Calculations on Ba2SiO4 (space group I4/mmm) with rigid-ion Morse (force field) yield a volume of 14.2 Å³ per atom. In the lab, Ba2SiO4 (Pnma) shows a volume of 15.84 Å³/atom (diffraction).
With r2SCAN, we obtain for SrV2O6 (space group C2/m) (at 2 GPa) a volume of 12.7 Å³ per atom. When SrV2O6 (Pnma) at ambient pressure is measured, the volume is 12.49 Å³/atom (diffraction).
With HSE03+SOC, we obtain for CoAgSn2 (space group P-3m1) a volume of 19.6 Å³ per atom.
With PBEsol, we obtain for GaAl2N3 (space group Immm) (at 2 GPa) a volume of 8.6 Å³ per atom.
With r2SCAN, we obtain for Sc6AsPS4 (space group C2/m) a volume of 18.4 Å³ per atom.
Calculations on Ba2SrCaSe4 (space group P2/m) with WC yield a volume of 31.4 Å³ per atom.
With HSE12s, we obtain for Cu3Si (space group P63/mmc) a volume of 12.1 Å³ per atom.
With SOGGA11, we obtain for Na3In3SeS5 (space group P31m) a volume of 22.6 Å³ per atom.
With HSE06, we obtain for Ca3MgCu2 (space group P4/mmm) a volume of 26.3 Å³ per atom.
With SG4, we obtain for TiVMoRu (space group F-43m) a volume of 14.1 Å³ per atom.
Calculations on Pd2Si3 (space group P63/mmc) with rev-vdW-DF2 yield a volume of 16.1 Å³ per atom.
With PBEsol, we obtain for Ta3AsP2 (space group Fdd2) a volume of 16.0 Å³ per atom.
Calculations on GaAl3N3As (space group Cm) (at 4 GPa) with SevenNet-0 (machine-learned potential) yield a volume of 13.3 Å³ per atom.
Calculations on LaAg3Al2 (space group P6/mmm) with HSE12s+SOC yield a volume of 20.6 Å³ per atom. In experiments on it, the volume is 20.21 Å³/atom (diffraction).
Calculations on CuInSn (space group F-43m) with PBEsol yield a volume of 21.0 Å³ per atom.
Calculations on CsNaWCl6 (space group P312) with PBEsol yield a volume of 33.2 Å³ per atom.
Calculations on HfZrS2Te2 (space group Cm) (+2% biaxial strain in the (100) plane) with rVV10 yield a volume of 28.3 Å³ per atom.
Calculations on Pt5Pd (space group Cmmm) with MS0 yield a volume of 14.7 Å³ per atom.
With AM05, we obtain for Pb3SnSTe3 (space group R3m) (+1% uniaxial strain along [0001]) a volume of 31.1 Å³ per atom.
With PBEsol, we obtain for KCo2P2 (space group I4/mmm) a volume of 17.1 Å³ per atom.
With r2SCAN, we obtain for TiNi (space group Pnma) a volume of 13.4 Å³ per atom. In experiments on TiNi (P21/m), the volume is 13.73 Å³/atom (diffraction).
Calculations on SrMg5As4 (space group P-3m1) with vdW-DF yield a volume of 24.5 Å³ per atom.
Calculations on NbTe2H (space group R3m) with HSE06+D3(BJ) yield a volume of 18.5 Å³ per atom.
Calculations on ScAgCuSn (space group F-43m) with BEEF-vdW yield a volume of 18.7 Å³ per atom.